DFT results

With PET-OMAD-S (machine-learned potential), we obtain for InBSb2 [R3m] an elastic constant C44 of 25.32 GPa, a Poisson's ratio (Hill average) of 0.322, a Vickers hardness (empirical estimate) of 3.412 GPa, a longitudinal speed of sound in a polycrystal of 3.756 km/s, a transverse speed of sound in a polycrystal of 1.925 km/s and an elastic Debye temperature of 219.2 K.
Calculations on tetragonal Fe6 Pd1 Pt1 [#123] with PET-OMat-S (machine-learned potential) yield an elastic constant C44 of 69.39 GPa.
Calculations on TiNiSi2 [P4/mmm] with MACE-MPA-0 (machine-learned potential) yield an elastic constant C44 of 69.78 GPa.
Calculations on chalcopyrite copper indium ditelluride with GGA-PBEsol yield an elastic constant C44 of 28.21 GPa, a Poisson's ratio (Hill average) of 0.320, a longitudinal speed of sound in a polycrystal of 3.581 km/s, a transverse speed of sound in a polycrystal of 1.844 km/s and an elastic Debye temperature of 198.8 K. In the lab, it shows a Poisson's ratio of 0.313, a longitudinal speed of sound of 3.516 km/s (polycrystal, 295 K, ultrasonic pulse-echo), a transverse speed of sound of 1.853 km/s (polycrystal, 295 K, ultrasonic pulse-echo) and a Debye temperature of 195 K (chalcopyrite).
Calculations on rhombohedral Al1 Ga2 O6 Sc1 [#146] with SevenNet-l3i5 (machine-learned potential) yield an elastic constant C44 of 75.46 GPa, a Poisson's ratio (Hill average) of 0.307, a longitudinal speed of sound in a polycrystal of 7.774 km/s, a transverse speed of sound in a polycrystal of 4.103 km/s and an elastic Debye temperature of 631.0 K.
Calculations on trigonal S1 Se1 Zr1 [#164] with PBE+D3(BJ) yield an elastic constant C44 of 13.52 GPa and a Poisson's ratio (Hill average) of 0.251.
Calculations on trigonal C4 Si3 Ta1 [#156] with PET-MAD-S 1.6 (machine-learned potential) yield an elastic constant C44 of 92.71 GPa, a Poisson's ratio (Hill average) of 0.238, a longitudinal speed of sound in a polycrystal of 8.104 km/s, a transverse speed of sound in a polycrystal of 4.749 km/s and an elastic Debye temperature of 698.8 K.
With DFT-LDA, we obtain for rhombohedral Al1 Sb1 Se1 Te2 [#160] an elastic constant C44 of 13.82 GPa and a Poisson's ratio (Hill average) of 0.299.
Calculations on CoCu [P63/mmc] with PET-OMat-S (machine-learned potential) yield an elastic constant C44 of 53.63 GPa, a Poisson's ratio (Hill average) of 0.323, a longitudinal speed of sound in a polycrystal of 5.390 km/s, a transverse speed of sound in a polycrystal of 2.756 km/s and an elastic Debye temperature of 409.2 K.
With DFT-LDA, we obtain for tetragonal ordered InP0.6As0.4 [#119] an elastic constant C44 of 41.43 GPa, a Poisson's ratio (Hill average) of 0.294, a Vickers hardness (empirical estimate) of 4.746 GPa, a longitudinal speed of sound in a polycrystal of 4.542 km/s, a transverse speed of sound in a polycrystal of 2.453 km/s and an elastic Debye temperature of 275.2 K.
With MACE-MPA-0 (machine-learned potential), we obtain for trigonal Al2 C4 Ti3 V3 [#156] an elastic constant C44 of 133.2 GPa, a Poisson's ratio (Hill average) of 0.236, a longitudinal speed of sound in a polycrystal of 8.861 km/s, a transverse speed of sound in a polycrystal of 5.208 km/s and an elastic Debye temperature of 756.2 K.
With MACE-MPA-0+D3(BJ) (machine-learned potential), we obtain for trigonal Cd2 Mg1 O4 Zn1 [#156] an elastic constant C44 of 15.31 GPa.
Calculations on trigonal ordered Ga0.5In0.5Sb [#156] with r2SCAN meta-GGA (remark: doubtful) yield an elastic constant C44 of 20.21 GPa, a Poisson's ratio (Hill average) of 0.329, a Vickers hardness (empirical estimate) of 2.738 GPa, a longitudinal speed of sound in a polycrystal of 3.583 km/s, a transverse speed of sound in a polycrystal of 1.809 km/s and an elastic Debye temperature of 190.0 K.
Calculations on hexagonal Al1 Ba1 Ga1 [#187] with PET-MAD-S 1.6 (machine-learned potential) yield an elastic constant C44 of 24.62 GPa, a Poisson's ratio (Hill average) of 0.230, a longitudinal speed of sound in a polycrystal of 4.088 km/s, a transverse speed of sound in a polycrystal of 2.421 km/s and an elastic Debye temperature of 257.7 K.
With PET-OMat-S (machine-learned potential), we obtain for ScNbCo2Bi2 [R3m] an elastic constant C44 of 72.19 GPa, a Poisson's ratio (Hill average) of 0.258, a longitudinal speed of sound in a polycrystal of 4.487 km/s, a transverse speed of sound in a polycrystal of 2.562 km/s and an elastic Debye temperature of 315.5 K.
Calculations on rhombohedral Mg1 Se2 Sr1 [#166] with PET-MAD-S 1.6 (machine-learned potential) yield an elastic constant C44 of 37.31 GPa.
With DFT-LDA, we obtain for Mo [Im-3m] an elastic constant C44 of 111.8 GPa. As measured, it has a C44 of 110 GPa (single crystal, 293 K, ultrasonic).
Calculations on trigonal Ga1 N3 Sc2 [#164] (cell parameters taken from Sc2AlN3) with SevenNet-0 (machine-learned potential) yield an elastic constant C44 of 112.8 GPa.
Calculations on tetragonal Cr2 Ga1 [#139] with SevenNet-l3i5 (machine-learned potential) yield an elastic constant C44 of 61.00 GPa, a Poisson's ratio (Hill average) of 0.390, a longitudinal speed of sound in a polycrystal of 5.306 km/s, a transverse speed of sound in a polycrystal of 2.256 km/s and an elastic Debye temperature of 326.1 K.
With PET-OMat-S (machine-learned potential), we obtain for Mn3Ru3Sn2 [P4mm] an elastic constant C44 of 90.26 GPa.
Calculations on rhombohedral Co3 Fe1 Ni1 [#160] with PET-OMat-S (machine-learned potential) yield an elastic constant C44 of 62.43 GPa, a Poisson's ratio (Hill average) of 0.305, a longitudinal speed of sound in a polycrystal of 5.573 km/s, a transverse speed of sound in a polycrystal of 2.954 km/s and an elastic Debye temperature of 442.0 K.
With PET-MAD-S 1.6 (machine-learned potential), we obtain for tetragonal ordered Sn0.25Ge0.75Se2 [#81] an elastic constant C44 of 21.06 GPa.
Calculations on AgGaO2 [R-3m] (on the lattice of AgInO2) with PET-MAD-S 1.6 (machine-learned potential) yield an elastic constant C44 of 25.04 GPa and a Poisson's ratio (Hill average) of 0.378.
With GGA-PBE, we obtain for CsCl-type MgAg an elastic constant C44 of 49.05 GPa. Measurements on it find a C44 of 47.55 GPa (beta', single crystal, 300 K).